Simulation summary

KInS2 in C2/c by vdW-DF2 -> cell volume per atom 30.2 Å3/atom [experiment: volume = 27.91 Å³/atom (diffraction)]
KTaO3 in Pm-3m by PBE0 -> highest Γ-point phonon frequency including LO-TO splitting 808 cm^-1
CrCl2 in Pnnm by r2SCAN-L (remark: in its own antiferromagnetic order) -> total magnetic moment per atom 0.00 μB/atom
bertrandite (Be₄H₂O₉Si₂) by r2SCANh -> elastic stiffness constant C33 244 GPa, elastic stiffness constant C44 97.6 GPa, elastic stiffness constant C66 66.0 GPa
Zn2PN3 in Cmc21 by DFT-PBEsol -> cell volume per atom 10.4 Å3/atom
Cu by revPBE+D3 -> bulk modulus B_0 180 GPa [experiment: bulk modulus = 137 GPa (fcc, 298 K)]
monazite-type O₄SeSr by DFT-HSE06 -> a 6.910 angstrom, lattice constant b 7.390 angstrom, lattice constant c 8.674 angstrom, lattice angle β 126.72 ° [experiment: b = 7.34 Å (single crystal, single-crystal X-ray diffraction, on the paper's own axes)]
RhSb₃ in Im3̄ by vdW-DF3-opt2 -> effective isotropic shear modulus μ 53.3 GPa, polycrystalline Young's modulus E 134 GPa, isotropic Poisson's ratio 0.258, elastic stiffness constant C11 180 GPa, elastic stiffness constant C12 48.3 GPa, elastic stiffness constant C13 48.3 GPa